First-principles data

Q: What does rVV10 give for monoclinic HfTiSe4 in C2/m?
A: The density of states within about 0.2 eV of the Fermi level is 0.213 states/eV per atom.

Task: estimate the PET-OMat-S+D3(BJ) (machine-learned potential) result for a neutral Sn interstitial in Sn2Pt2S7Se in P3m1 (36-atom cell, from the pure elements).
Answer: defect formation energy 0.78 eV

Q: What does DFT-PBE give for the trigonal MnFeTe2(10-10) surface in P-3m1 (film 3.6 angstroms in thickness)?
A: The surface energy is 0.51 J/m2.

Task: estimate the PBEsol+D3(BJ) result for a neutral Li interstitial defect in hexagonal SiO2 in P6322 (36-atom simulation cell, Si-rich chemical potentials) (remark: doubtful: it includes the strain energy of another functional's geometry).
Answer: defect formation energy 1.22 eV

Task: estimate the DFT-r2SCAN result for a sheet of rhombohedral WS2 (2 layers thick).
Answer: computed band gap 1.50 eV
When WS2 (R3m) is measured, the optical gap is 1.95 eV (film, 1 layer, 295 K, micro-photoluminescence peak).

Q: What does DFT-r2SCAN give for a sheet of trigonal Ge2Sb2Se5 in P-3m1 (1-layer) (remark: doubtful: it includes the strain energy of another functional's geometry)?
A: The energy of formation is -0.21 eV/atom.

Q: What does rev-vdW-DF2 give for a neutral Se-on-S antisite defect in trigonal Zn3SSe2 in P3m1 (24-atom cell, chemical potentials of the pure elements) (remark: doubtful: it includes the strain energy of another functional's geometry)?
A: The defect formation energy is 0.32 eV.

Q: What does PET-OMat-S (machine-learned potential) give for monoclinic NiZnGa4 in C2/m?
A: The energy of formation is -0.16 eV/atom.

Q: What does vdW-DF-cx give for the neutral Al vacancy in cubic Ru3RhAl4 in Im-3m (supercell of 32 atoms)?
A: The density of states within about 0.4 eV of the Fermi level is 0.740 states/eV per atom.

Q: What does DFT-r2SCAN give for the trigonal Ta6C2N(11-20) surface in P312 (film 10.8 angstroms in thickness)?
A: The computed band gap is 0.00 eV.

Q: What does HSE06@PBE give for a sheet of monoclinic W2MoS6 in Cm (2 layers thick)?
A: The computed band gap is 1.86 eV.

Q: What does PBE+D3(BJ) give for a P-for-S substitution (site 3 of 4) in orthorhombic VW2NbS8 in Pmm2 (substituted fraction x = 1/16)?
A: The substitution energy is 1.84 eV.